First-principles data

crystal, symmetry, case, functional, remark, result, experiment
Fe₅Pt₄Pd, Pmmm, -, AM05, -, net spin moment 1.62 Bohr magnetons per atom, -
Ga₂Se₃, R3̄, -, SevenNet-l3i5 (machine-learned potential), -, volume per atom 22.9 Å3/atom, Ga2Se3 (Cc): volume 24.56 Å³/atom (diffraction)
TaPd₃Si₅, Imm2, on the lattice of TaNi3Si5, MS-PBEl, -, D(E) averaged from about 0.2 eV below to about 0.2 eV above E_F 0.466 states/eV per atom, -
Li₂NbVS₄, P6̄m2, -, r2SCAN, -, volume per atom 15.3 Å3/atom, -
SrFeBi2O6, R3, +3% uniaxial strain along [0001], r2SCAN, -, volume per atom 14.8 Å3/atom, -
Hg2Sn2S3Te, P4mm, -, r2SCAN, -, calculated bandgap energy 0.00 eV, -
Eu₃GaP₃, Cmce, -, PBE+U, -, volume per atom 26.1 Å3/atom, volume 25.75 Å³/atom (diffraction)
Cs₃AuGe₄, Pmmn, +1.2% biaxial strain in the (001) plane, PBEsol, doubtful, direction-averaged hole mass m_h (harmonic mean) 0.341 m_e, -
ZnY₂SnN₄, I4̄2m, -, PBEsol, -, direction-averaged hole mass m_h (harmonic mean) 1.815 m_e, -
tetragonal perovskite SrHfO₃, -, -, r2SCAN, -, calculated bandgap energy 4.65 eV, "SrHfO3 (cubic perovskite, Pm-3m): band gap 6.1 eV"
Ca₄Au₂O, P2₁/m, -, HSE06, doubtful: it includes the strain energy of another functional's geometry, ΔH_f -1.21 eV per atom, -
Hf3MoN3, R3m, -, r2SCAN, -, volume per atom 12.7 Å3/atom, -
RuRh₂Al₃, P4/mmm, -, HSE06, -, calculated bandgap energy 0.00 eV, -
Hf5N4, I4/m, -3.6% biaxial strain in the (110) plane, r2SCAN, "doubtful: the k-mesh, or the interpolation on it, may be too coarse", D(E) averaged from about 0.2 eV below to about 0.2 eV above E_F 0.404 states/eV per atom, -
Mg2SnSiN4, I-42m, +1% uniaxial strain along [001], DSH, -, photon energy at which the absorption coefficient reaches 10 μm⁻¹ 4.732 eV; reflectance (589 nm) 13.04 %; optical constant n at 589 nm 2.130; extinction coefficient κ (λ = 589 nm) 0.000; optical constant n at 193 nm 2.820; extinction coefficient κ (λ = 193 nm) 0.775, -
LuI₃, P6₃/m, +5.4% shear strain between [0001] and [11-20], r2SCAN+D3(BJ), -, direction-averaged hole mass m_h (harmonic mean) 0.501 m_e; strain-induced change in total energy 3.231 meV per atom; σ_shear 0.438 GPa, -